Simulation summary

zinc-blende GaN (space group F-43m)
functional: r2SCAN+D4
arithmetic mean of the Voigt and Reuss shear moduli: 116.4 GPa
VRH Young's modulus: 293.4 GPa
elastic modulus C11: 292.8 GPa
elastic modulus C12: 159.2 GPa
elastic modulus C44: 168.9 GPa
experimental value: C11 285 GPa (4.7 K, picosecond acoustics); GaN (F-43m): Young's modulus 293 GPa (film, Berkovich nanoindentation), C12 149 GPa (film, 515 nm, 295 K, surface Brillouin scattering), C44 157.7 GPa (film, 515 nm, 295 K, surface Brillouin scattering); GaN (P63mc): shear modulus 118 GPa

ordered In0.5Ga0.5P (space group P3m1)
functional: LDA
arithmetic mean of the Voigt and Reuss shear moduli: 41.61 GPa
VRH Young's modulus: 105.9 GPa
elastic modulus C11: 134.6 GPa
elastic modulus C12: 51.40 GPa
elastic modulus C13: 39.48 GPa